First-principles data

cubic AgBC₄N₄ (P-43m, #215) / HSE06 / a-axis length 5.781 Å / calculated density 1.915 g cm⁻³ / nearest-neighbor distance averaged over all atoms 1.306 Å / mean nearest-neighbour distance of N 1.151 Å [measured: a = 5.732 Å (single crystal, single-crystal X-ray diffraction), density 1.964 g/cm³ (cubic, X-ray density)]
tetragonal ZrTi₅C₆ (P4/mmm, #123) / r2SCAN / a-axis length 3.121 Å / c 13.17 Å
monoclinic Sr₂PtLi (Cm, #8) / r2SCAN / a-axis length 7.634 Å / unit-cell parameter b 4.394 Å / c 8.240 Å / calculated density 4.774 g cm⁻³ / nearest-neighbor distance averaged over all atoms 2.880 Å / mean Sr–neighbor distance (6 nearest neighbors) 3.224 Å
tetragonal Zr₃GeO₈ (I-42m, #121), substitutional Na on the Zr site (Na_Zr) (8-fold site), 1 in 6 / r2SCAN / a-axis length 5.122 Å / c 10.23 Å / mean dopant-site bond length (CN = 8) 2.374 Å / relative variation of the volume per atom 1.628 %
hexagonal Pt₃In (P6₃/mmc, #194) / r2SCAN / a-axis length 5.703 Å / c 4.617 Å
orthorhombic Co₅Ni₃ (Cmmm, #65), substitutional Rh on the Co site (Rh_Co) (site 1 of 3), 1 in 20 / r2SCAN / a-axis length 6.973 Å / unit-cell parameter b 7.129 Å / c 3.470 Å / mean dopant-site bond length (CN = 12) 2.527 Å / relative variation of the volume per atom 1.265 %
rhombohedral Al₆C₃N₂ (R-3m, #166), substitutional Cr on the Al site (Cr_Al) (next to 3 C), 1 in 18 / r2SCAN / a-axis length 3.255 Å / c 39.92 Å / mean dopant-site bond length (CN = 3) 1.903 Å / relative variation of the volume per atom -0.710 %
tetragonal ordered Zr₀.₆₂₅Ti₀.₃₇₅N (P4/mmm, #123) / r2SCAN / a-axis length 3.171 Å / c 17.83 Å
cubic Ti₆Ga₂O (Fm-3m, #225) / r2SCAN / a-axis length 8.091 Å / calculated density 5.550 g cm⁻³ / nearest-neighbor distance averaged over all atoms 2.271 Å / min. internuclear distance 2.102 Å
monoclinic Mg₃RhAg (C2/c, #15) / r2SCAN / a-axis length 4.579 Å / unit-cell parameter b 16.39 Å / c 4.584 Å
triclinic RbSO₄F (P-1, #2), substitutional P on the S site (P_S), 16.7% P / r2SCAN / a-axis length 5.528 Å / unit-cell parameter b 5.569 Å / c 7.540 Å / mean dopant-site bond length (CN = 3) 1.507 Å / relative variation of the volume per atom 0.684 %
SrWO4 (C2/c), Si substituting for W, 1 in 4 / r2SCAN / a-axis length 7.609 Å / unit-cell parameter b 11.98 Å / c 5.379 Å / mean dopant-site bond length (CN = 4) 1.630 Å / relative variation of the volume per atom -1.292 %
trigonal Ta₃Nb₄C₃N₄ (P3m1, #156), substitutional O on the N site (O_N) (site 2 of 4), 25% O / r2SCAN / a-axis length 2.986 Å / c 20.20 Å / mean dopant-site bond length (CN = 6) 2.302 Å / relative variation of the volume per atom 0.307 %
tetragonal Hf₅CuZn₄ (P4/mmm, #123) / r2SCAN / a-axis length 3.266 Å / c 16.37 Å
Au2Al (Pnma) / r2SCAN / a-axis length 6.821 Å / unit-cell parameter b 3.249 Å / c 8.928 Å / calculated density 14.13 g cm⁻³ / nearest-neighbor distance averaged over all atoms 2.647 Å / min. internuclear distance 2.635 Å
Pb2CdSnTe4 (P2/m), As substituting for Te (next to 1 Cd, 3 Pb and 2 Sn), 12.5% As / r2SCAN (remark: doubtful: the cells may differ in a second way, such as a distortion that only some of them made, so their differences needn't come from the stated change) / a-axis length 7.813 Å / unit-cell parameter b 4.397 Å / c 7.900 Å / relative variation of the volume per atom -2.300 %